- BAl3PSbAs2 (space group Amm2): HSE06@PBE computed band gap 1.58 eV
- BiIn2Ag (space group P4/mmm): DFT (LDA) computed band gap 0.00 eV
- gallium arsenide, -2.4% biaxial strain in the (001) plane, other dimensions held: HSE06@PBE computed band gap 1.23 eV [measured: unstrained GaAs (F-43m): band gap = 1.35 eV (direct)]
- Ni2Pt2GeSi3 (space group P4mm): optB86b-vdW computed band gap 0.00 eV
- beta′-RuNb, +1% uniaxial strain along [110]: DFT-PBE computed band gap 0.00 eV
- indium monosulfide (space group R3m): DFT (LDA) computed band gap 0.61 eV [measured: InS (orthorhombic, Pnnm): band gap = 2.11 eV (single crystal, 10 K, optical absorption)]
- ordered W0.5Mo0.5S2, 2D sheet, +3.2% uniaxial strain along a shortest lattice vector: r²SCAN+rVV10 computed band gap 1.55 eV
- Ta2AgNaO6 (space group R3), at 2 GPa: AM05 computed band gap 1.87 eV
- Cu2LiNaSe2 (space group Immm), +2% biaxial strain in the (001) plane: PBE0 computed band gap 2.67 eV
- PtHfSe4 (space group P2/m), +1.5% uniaxial strain along [001]: DFT-PBE (remark: doubtful: the gap is so narrow that the bands may be crossed or inverted) computed band gap 0.07 eV
- cubic cobalt(II,III) oxide: HSEsol computed band gap 2.99 eV
- AlInSe3 (space group P63/mmc): PBE+SOC computed band gap 0.00 eV
- CdPSe3 (space group R-3), -2% biaxial strain in the (0001) plane: HSE06@PBE computed band gap 2.25 eV [measured: unstrained CdPSe3 (rhombohedral, R-3): band gap = 2.28 eV]
- NiPtGeSi (space group P21), +3% biaxial strain in the (100) plane: DFT-PBE computed band gap 0.00 eV
- Al2GaN3 (space group P3m1), +0.75% biaxial strain in the (10-10) plane: HSE06@PBE computed band gap 4.19 eV [measured: Al2GaN3 (alloy, P63mc): band gap = 4.87 eV (film, optical transmittance and reflectance)]
- Ge2SiN4 (space group Pm), +3% biaxial strain in the (001) plane: HSE06@PBE computed band gap 3.87 eV
- ordered Ge0.5Si0.5O2 (space group Cmmm): GW (G0W0@PBEsol) computed band gap 5.08 eV
- Sn (space group Fd-3m), at 8 GPa: hybrid DFT (HSE06) computed band gap 0.72 eV [measured: Sn (α, Fd-3m) at ambient pressure: band gap = 0.0 eV (0 K)]
- TiCuLi2NaSe4 (space group P-42m), at 1 GPa: DFT (LDA) computed band gap 1.51 eV
- InGaYN3 (space group P3m1): r²SCAN+rVV10 computed band gap 1.68 eV
- Ga3NAs2 (space group P3m1): hybrid DFT (HSE06) computed band gap 0.00 eV
- Ti2CN (space group P4/mmm), -0.8% uniaxial strain along [100]: DFT-PBEsol computed band gap 0.00 eV
- Co2Mo (space group P63/mmc), on the lattice of TaCo2: DFT (r2SCAN) computed band gap 0.00 eV
- MoSSe, 2D sheet, +1% biaxial strain in its plane: DFT (LDA) computed band gap 1.33 eV